Within HSE03, a (112̄0)-oriented film of Au₂InSn (thickness ≈ 8 Å, indices referred to the ordered cell, Ag substituted for the outermost In) is found to have a work function of 4.45 eV.
Within SOGGA, the (100) surface plane of BeAg₂SnTe₄ (space group I4̄2m) (thickness t = 15.1 Å) is found to have an electron affinity of 4.45 eV.
Within DFT-HSE06, a neutral Te-on-Bi antisite in Y₄BiTe₃ (space group Cmmm) (32-atom cell, μi = μi(pure element)) (remark: doubtful: it includes the strain energy of another functional's geometry) is found to have a defect formation energy of -0.57 eV.
Within DFT-HSE06, Ti at the Ge position in ZnGeO₃ (space group Pnma) (site fraction 1/8) is found to have a theoretical widest gap near the Fermi level of 4.320 eV and a theoretical gap between filled and empty levels of 4.320 eV.
Hf at the W position in Nb₄WC₂N₃ (space group P6̄m2) (site fraction 1/4) was studied in r2SCAN+SOC, where its density of states within about 0.4 eV of the Fermi level equals 0.344 states/eV per atom.
The (001) surface of YVO3 (space group Pnma) (10.4 Å film) was studied in DFT-HSE06, where its net moment equals 0.40 μB/atom.
Mg6CoSn2 (space group P-62m) was studied in PBEsol+DMFT, where its largest lasting moment of a d shell in the paramagnet equals 0.198 μB and its largest instantaneous moment of a d shell equals 1.255 μB.
The (110) surface plane of AuAg₈ (space group I4/mmm) (thickness t = 18.2 Å) was studied in DFT-HSE06, where its density of states within about 0.2 eV of the Fermi level equals 0.218 states/eV per atom.
Within DFT-HSE06, the (110) surface plane of WMo₂Cr (space group P4mm) (thickness t = 8.7 Å) is found to have a work function of 4.74 eV.
La₂YScO₆ (space group P2₁/c) was studied in DFT-PBEsol, where its transverse speed of sound in a polycrystal equals 3.428 km/s and its elastic Debye temperature equals 472.9 K.
Within TASK, As at the S position (site 2 of 2) in RbAg₃S₂ (space group C2/m) (site fraction 1/12) is found to have a theoretical widest gap near the Fermi level of 0.993 eV and a theoretical gap between filled and empty levels of 0.000 eV.
The (101̄0) surface plane of ScCu₃Ga₂ (space group P6₃/mmc) (thickness t = 7.2 Å) was studied in DFT-HSE06, where its density of states within about 0.2 eV of the Fermi level equals 0.386 states/eV per atom.
The (100) surface of TiTa2Si2 (space group P4/mbm) (13.2 Å film) was studied in r2SCAN+SOC, where its density of states within about 0.2 eV of the Fermi level equals 0.552 states/eV per atom.
A (10-10) film of Cu2Al (about 11 Å thick ({211} on the underlying cubic axes)) was studied in DFT-PBEsol, where its theoretical band gap equals 0.00 eV.
Within DFT-r2SCAN, MgSiPAs (space group Cc) is found to have a theoretical band gap of 1.54 eV.
AgSnBi (space group I4mm) was studied in OFR2 (remark: doubtful: it includes the strain energy of another functional's geometry), where its energy of formation equals 0.13 eV/atom.
Within DFT-r2SCAN, Nb₄Ru (space group C2/m) is found to have a shortest distance between two atoms of 2.674 Å.
Within PET-OMat-S (machine-learned potential), Ni3Pd3C2 (space group C2) is found to have a transverse speed of sound in a polycrystal of 2.332 km/s and an elastic Debye temperature of 345.4 K.
Within DFT-r2SCAN, Mo at the Ta position (site 3 of 3) in VTa₃NbC₅ (space group R3m) (11.1% Mo doping) is found to have a lattice constant a of 3.122 Å, a lattice constant c of 37.97 Å, a mean distance from the doped site to its 6 nearest neighbours of 2.237 Å and a change in volume per atom of -0.415 %.
Within DFT-PBEsol, TaRu₃Si₂ (space group P4/mmm) is found to have an energy of formation of -0.61 eV/atom.
A neutral Sc monovacancy in ScIrCoB₂ (space group I4̄m2) (supercell of 25 atoms) was studied in DFT-HSE06, where its density of states within about 0.4 eV of the Fermi level equals 0.292 states/eV per atom.
Within DFT-HSE06, the (001) surface plane of V₈AlGe₂ (space group C2/m) (thickness t = 5.6 Å) (remark: doubtful: a missing or small moment may come from starting with too little spin, or none) is found to have a work function of 3.63 eV.
Within DFT-HSE06, the (010) surface plane of CdZn₃S₃Se (space group Cm) (thickness t = 7.8 Å) is found to have an ionization energy of 6.75 eV.
Pb at the In position in Zr₆PdIn (space group Pm3̄) (site fraction 1/4) was studied in DFT-HSE06, where its substitution energy equals 0.02 eV.
Within r2SCAN+SOC, a neutral Sn monovacancy in Pd₉Sn₂Bi (space group P4/mmm) (supercell of 24 atoms) is found to have a density of states within about 0.4 eV of the Fermi level of 0.570 states/eV per atom.
Within DFT-PBEsol, a (100)-oriented film of Fe₃Ir (~8 Å slab cut parallel to {0001} of the hexagonal parent structure, with Ru occupying the outermost Fe sites) is found to have a work function of 5.36 eV.
Zr₂AuHg (space group Fmmm) was studied in DFT-PBEsol, where its lattice constant a equals 6.099 Å, its lattice constant b equals 6.138 Å, its lattice constant c equals 8.404 Å, its density equals 12.24 g/cm³, its mean distance to the nearest neighbour equals 3.016 Å and its mean distance from Hg to its 12 nearest neighbours equals 3.030 Å.
Within DFT-r2SCAN, Se substituting for S (site 1 of 3) in In2S3 (space group I41/amd) (1 in 24) is found to have a lattice constant a of 7.697 Å, a lattice constant c of 32.71 Å, a mean distance from the doped site to its 4 nearest neighbours of 2.707 Å and a change in volume per atom of 0.708 %.
Within DFT-HSE06, Sb substituting for Nb in A15 Nb3Ge (space group Pm-3n) (1 in 24) is found to have a density of states within about 0.4 eV of the Fermi level of 0.623 states/eV per atom.
rhombohedral BiFeO₃ was studied in HISS, where its theoretical widest gap near the Fermi level equals 4.312 eV, its theoretical gap between filled and empty levels equals 4.312 eV and its largest spin moment on one atom equals 4.137 μB. In the lab, it shows an ordered moment of 3.9 μB (for Fe, give or take 0.2, including the spin that spreads onto neighbouring oxygen, at 5 K, by inelastic neutron scattering, on a single crystal).
I at the Se position (next to 2 Cd and 2 Mg) in MgCd₂SeTe₂ (space group P1) (site fraction 1/6) was studied in DFT-HSE06 (remark: doubtful: it includes the strain energy of another functional's geometry), where its substitution energy equals 1.60 eV.
Ti at the Lu position (site 3 of 4) in Sr₃Lu₄O₉ (space group R3) (site fraction 1/8) was studied in DFT-HSE06, where its theoretical widest gap near the Fermi level equals 2.792 eV, its theoretical gap between filled and empty levels equals 2.221 eV, its net spin moment of the cell equals 1 μB and its largest spin moment on one atom equals 0.756 μB.